| compound | space group | functional | result |
|---|---|---|---|
| GaGePd | F4̄3m | r2SCAN | enthalpy of formation -0.32 eV per atom |
| CaLi₄N₆Si₂Sr₂ | C2/m | PBEsol ΔSCF, scaled to measurement | est. first 4f-to-5d transition energy of Ce(III) in absorption 1.72 eV |